First-principles data

YZnNiGe2 (I-4m2, tetragonal); DFT (PBEsol); volume per atom: 16 Å³/atom
beta-Bi2Pd; MACE-MPA-0 (machine-learned potential); volume per atom: 25 Å³/atom; vs lab value: volume = 24.46 Å³/atom (diffraction)
CoPdNi2 (R3m); PET-OMat-S (machine-learned potential); volume per atom: 12 Å³/atom
Hf2MnRh (P4/mmm, tetragonal); PET-OMAD-S (machine-learned potential); volume per atom: 16 Å³/atom
In7P4Sb3 (R3m); PET-OMAD-S (machine-learned potential); volume per atom: 29 Å³/atom
zinc blende ZnS (F-43m, cubic), (111) in-plane biaxial strain of +0.5%; r2SCAN meta-GGA; volume per atom: 20 Å³/atom; vs lab value: unstrained ZnS (F-43m): volume = 19.78 Å³/atom (diffraction)
Heusler ScCu2In; r2SCAN+D3(BJ)-ATM+SOC; volume per atom: 16 Å³/atom; vs lab value: volume = 16.09 Å³/atom (diffraction)
SrPtCuZn (R3m, rhombohedral), uniaxial [1-100] strain of +0.8%; PET-OMat-S (machine-learned potential); volume per atom: 22 Å³/atom
TaNbAu (P4/nmm, tetragonal); DFT-LDA; volume per atom: 17 Å³/atom
ordered Mg0.75Zn0.25O (Pmm2, orthorhombic), (001) in-plane biaxial strain of -1.5%; r2SCAN meta-GGA; volume per atom: 11 Å³/atom
LiAs3O8 (C2/m, monoclinic); r2SCAN+rVV10; volume per atom: 11 Å³/atom
ScZnIn2 (P4/mmm, tetragonal); r2SCAN meta-GGA; volume per atom: 20 Å³/atom
Ag2PbSiTe4 (I-42m); MACE-MPA-0 (machine-learned potential); volume per atom: 35 Å³/atom
TiNbMoAl (P4mm, tetragonal); DFT (PBEsol); volume per atom: 16 Å³/atom
YNaSSe (Cmmm, orthorhombic); HSE06 hybrid DFT; volume per atom: 24 Å³/atom
In2CoNiSb2 (R3m, rhombohedral); DFT (PBEsol); volume per atom: 19 Å³/atom
V3B4 (Immm, orthorhombic); DFT (PBEsol); volume per atom: 8 Å³/atom; vs lab value: volume = 8.62 Å³/atom (295 K, diffraction)
LiLuNiSn (F-43m, cubic), (001) in-plane biaxial strain of +2%; OFR2; volume per atom: 17 Å³/atom
Hf3C2N (P-3m1); MS-B86bl; volume per atom: 12 Å³/atom
AgCdAlSe3 (Cm, monoclinic); PET-OMat-S (machine-learned potential); volume per atom: 27 Å³/atom
Ba3PCl3 (Pm-3m, cubic); r2SCAN meta-GGA; volume per atom: 37 Å³/atom
BeCuGe2As4 (I-42m, tetragonal); r2SCAN meta-GGA; volume per atom: 20 Å³/atom
Zr2CuGe (P4/mmm, tetragonal); DFT (PBEsol); volume per atom: 17 Å³/atom
Ni2Zn2Ge (P-3m1, trigonal); r2SCAN-L; volume per atom: 14 Å³/atom
NbAl (P21/m, monoclinic); r2SCAN meta-GGA; volume per atom: 17 Å³/atom
ordered W0.5Mo0.5Se1.5Te0.5 (P3m1, trigonal); optB86b-vdW; volume per atom: 22 Å³/atom
ordered In0.4Ga0.4Al0.2As0.4Sb0.6 (Cm, monoclinic); GAM; volume per atom: 31 Å³/atom
Ga3NPSb (P3m1, trigonal), pressure: 2 GPa; r2SCAN meta-GGA; volume per atom: 19 Å³/atom
HfSn2GeO8 (Cmm2, orthorhombic); DFT-LDA; volume per atom: 11 Å³/atom
Mg2Ge4Te3Se3 (Cm); r2SCAN meta-GGA; volume per atom: 25 Å³/atom
CoPtCu (Imm2, orthorhombic); HSE06 hybrid DFT; volume per atom: 13 Å³/atom
ordered SnSe0.75S0.25 (Cm, monoclinic); rVV10; volume per atom: 28 Å³/atom